DFT results

1. CGeSiSn(11$\bar{2}$0) (space group P3m1), 5.6 Å thick film: DFT-PBEsol E$_{vac}$ − E$_{F}$ 4.9 eV
2. O3-NaCoO2 (space group R-3m), (11-20) surface, 4.4 Å film: PW91 E$_{vac}$ − E$_{F}$ 3.5 eV
3. AgAs$_{2}$(001) (space group Pnnm), 11.3 Å thick film: DFT-PBEsol E$_{vac}$ − E$_{F}$ 4.2 eV
4. B1 zirconium(IV) carbide(001), 9.4 Å thick film: DFT-PBE E$_{vac}$ − E$_{F}$ 3.9 eV; vs experimental value: ZrC (Fm-3m): work function = 3.8 eV
5. C54 titanium digermanide(010), 10.7 Å thick film: rev-vdW-DF2 E$_{vac}$ − E$_{F}$ 4.8 eV
6. ordered Sn$_{0.5}$Ge$_{0.5}$(001) (space group Pmma), H-terminated 18.5 Å slab: r2SCAN+SOC E$_{vac}$ − E$_{F}$ 4.4 eV
7. ordered MnGa$_{0.5}$Al$_{0.5}$(110) (space group Pmmm), 8.7 Å thick film: PW91 E$_{vac}$ − E$_{F}$ 4.4 eV
8. iridium(IV) oxide, (100) slab, approx. thickness 9 Å, S instead of the outermost O: DFT-PBEsol E$_{vac}$ − E$_{F}$ 5.4 eV
9. ordered Ta$_{0.5}$Nb$_{0.5}$P(010) (space group Imm2), 10.0 Å thick film: hybrid DFT (HSE06) E$_{vac}$ − E$_{F}$ 4.9 eV
10. CN$_{2}$Ti$_{2}$V(11$\bar{2}$0) (space group P3m1), 7.4 Å thick film: DFT-PBEsol E$_{vac}$ − E$_{F}$ 3.5 eV
11. ordered Hf$_{0.5}$Ti$_{0.5}$WO$_{4}$(010) (space group Cmmm), 10.3 Å thick film: DFT-PBEsol E$_{vac}$ − E$_{F}$ 4.6 eV
12. nickel monosilicide, (001) slab, thickness ≈ 8 Å: DFT (LDA) E$_{vac}$ − E$_{F}$ 4.5 eV
13. WTiO4 (space group I-4m2), (100) surface, 5.9 Å film: DFT (r2SCAN) E$_{vac}$ − E$_{F}$ 4.5 eV
14. trigonal tellurium(0001) (space group P3$_{1}$21), 8.0 Å thick film: r2SCAN+rVV10 E$_{vac}$ − E$_{F}$ 5.1 eV; vs experimental value: Te (P3121): work function = 4.95 eV
15. ordered Mg$_{0.75}$Cd$_{0.25}$(10$\bar{1}$0) (space group P6$_{3}$/mmc), 10.9 Å thick film: DFT-PBE E$_{vac}$ − E$_{F}$ 3.6 eV
16. molybdenum(111) (space group Im$\bar{3}$m), 7.2 Å thick film: DFT-PBE E$_{vac}$ − E$_{F}$ 4.1 eV; vs experimental value: work function = 4.55 eV (bcc, single crystal, (111) face)
17. B33 NiZr(010) (space group Cmcm), 14.8 Å thick film: DFT-PBEsol E$_{vac}$ − E$_{F}$ 3.7 eV
18. ordered Ta$_{0.25}$Nb$_{0.75}$S$_{2}$(100) (space group Cmmm), 12.7 Å thick film: WC E$_{vac}$ − E$_{F}$ 5.0 eV
19. C$_{2}$MoTa(11$\bar{2}$0) (space group P$\bar{6}$m2), 8.9 Å thick film: DFT (r2SCAN) E$_{vac}$ − E$_{F}$ 4.1 eV
20. PtSiV(10$\bar{1}$0) (space group P6$_{3}$/mmc), 3.6 Å thick film: DFT-PBEsol E$_{vac}$ − E$_{F}$ 4.9 eV
21. ordered Ta$_{0.5}$Nb$_{0.5}$N(10$\bar{1}$0) (space group P$\bar{3}$m1), 5.1 Å thick film: DFT-PBE E$_{vac}$ − E$_{F}$ 4.3 eV
22. L11 CuPt(10$\bar{1}$0), 5.5 Å thick film: DFT-PBE E$_{vac}$ − E$_{F}$ 5.1 eV
23. elemental iron(110) (space group Fm$\bar{3}$m), 7.2 Å thick film: DFT-PBE (remark: doubtful) E$_{vac}$ − E$_{F}$ 4.4 eV; vs experimental value: Fe (phase not stated): work function = 4.5 eV (single crystal, (110) face, stepped surface)
24. Sr2TiNbO6 (space group I4/m), (100) surface, 11.3 Å film: DFT-PBE E$_{vac}$ − E$_{F}$ 3.0 eV